Calculated properties

LAK gives BaPbZr2O6 (Pmm2) (+1.6% uniaxial strain along [001], other dimensions held) a conduction-band effective mass of 0.72 mₑ. PBEsol predicts that fluorite CdF2 (Fm-3m) has a calculated E_gap of 2.82 eV. Measurements on it find a band gap of 8.0 eV (cubic fluorite). LDA predicts that PtCu3Al8 (C222) (-3% biaxial strain in the (100) plane) has an electronic DOS in a window of about ±0.4 eV centered on the Fermi energy of 0.391 states/eV per atom. MACE-MPA-0 (machine-learned potential) gives Sr₂PbSnO₆ (C2/m) a formation enthalpy of -2.12 eV/atom. PBEsol gives ordered Zr₀.₂₅Ti₀.₇₅O₂ (Cmmm) a lattice constant a of 6.553 Å, a cell parameter along the b axis of 6.609 Å, a c lattice constant of 6.045 Å, a ρ of 4.603 g/cc and an average nearest-neighbor distance of 1.959 Å. PET-OMAD-S (machine-learned potential) predicts that PtAu (Pm3̄m) has a total energy with respect to the CuPt structure type of 107.1 meV per atom. PBEsol predicts that Cs2NaLaCl6 (P4/mmm) (P4/mmm order with 33% unlike pairs) has a V/N of 34.1 Å^3/atom. PBE gives wurtzite ZnSe (-1.2% (101̄0) biaxial strain) a min. optical phonon freq. at Γ (imag. as negative) of 48.91 1/cm. PET-MAD-S 1.6 (machine-learned potential) predicts that InGaPAs (Cm) has a formation enthalpy of -0.41 eV/atom. PBEsol gives 39R-SiC (biaxially strained by +3% in the (112̄0) plane, cell otherwise fixed) a calculated E_gap of 1.52 eV. Measurements on unstrained SiC (8-layer polytype, P63mc) find a band gap of 2.8 eV (optical). PBEsol gives Ga3Al2P3Bi2 (R3m) a V/N of 24.5 Å^3/atom. vdW-DF-cx predicts that tetragonal PbTiO3 (P4mm) (-2.4% biaxial strain in the (110) plane) (remark: doubtful: it includes the strain energy of another functional's geometry) has an E_strain of -5.431 meV per atom. PBEsol predicts that In2Ga2N3Sb (Pm) has a formation enthalpy of -0.06 eV/atom. PBE gives Mg₄HfSiO₈ (C2/m) (uniaxial strain ∥ [010]: -1%) a V/N of 10.9 Å^3/atom. PBE predicts that Ti₂CuAl (Pmmm) has a V/N of 15.3 Å^3/atom. r²SCAN gives Ir₂Si (P6₃/mmc) (remark: without LO-TO splitting) a top zone-centre optical mode of 360 1/cm. LDA predicts that a sheet of ZnPb2O3 (on the lattice of ZnSn2O3) (remark: doubtful) has a direction-averaged hole mass mh (harmonic mean) of 0.767 mₑ. GFN1-xTB (tight binding) gives ordered Ge₀.₃Si₀.₇ (Cm) (uniaxial strain ∥ [100]: +2.4%) a direction-averaged hole mass mh (harmonic mean) of 0.241 mₑ, an E_strain of 4.640 meV per atom and a σ_uniaxial (tensile > 0) of 2.708 GPa. LAK predicts that Ba2BiTaO6 (Pmm2) (on the lattice of Pb2BiTaO6) has a calculated smallest direct gap of 2.701 eV. Experiment gives Ba2BiTaO6 (R-3) a band gap of 3.2 eV (film, 40 nm, optical absorption). PBEsol predicts that K2CaC2O6 (R-3m) (-3% biaxial strain in the (10-10) plane, other dimensions held) has a min. optical phonon freq. at Γ (imag. as negative) of 66.95 1/cm, a mean clamped-ion dielectric constant of 2.685 and an isotropically averaged refractive index n(λ → ∞) of 1.639. Experiment gives unstrained K2CaC2O6 (R-3m) a refractive index of 1.453 (at 589 nm, along c). MACE-MPA-0 (machine-learned potential) predicts that Hg₄SSeTe₂ (P3m1) has a min. optical phonon freq. at Γ (imag. as negative) of 20.42 1/cm. GLLB-SC predicts that rutile-type CaBr₂ (under 3 GPa pressure) has a direction-averaged hole mass mh (harmonic mean) of 1.668 mₑ. r²SCAN gives SnGeS₃Se (Ima2) (-1.5% (001) biaxial strain) an E_strain of 3.621 meV per atom and a direction-averaged in-plane stress σip (positive for tension) of -1.633 GPa. LDA (VWN) gives cubic LaAlO3 (Pm-3m) (+2.25% biaxial strain in the (001) plane) a calculated E_gap of 3.07 eV. When unstrained LaAlO3 (R-3c) is measured, the band gap is 5.6 eV (single crystal, optical measurement).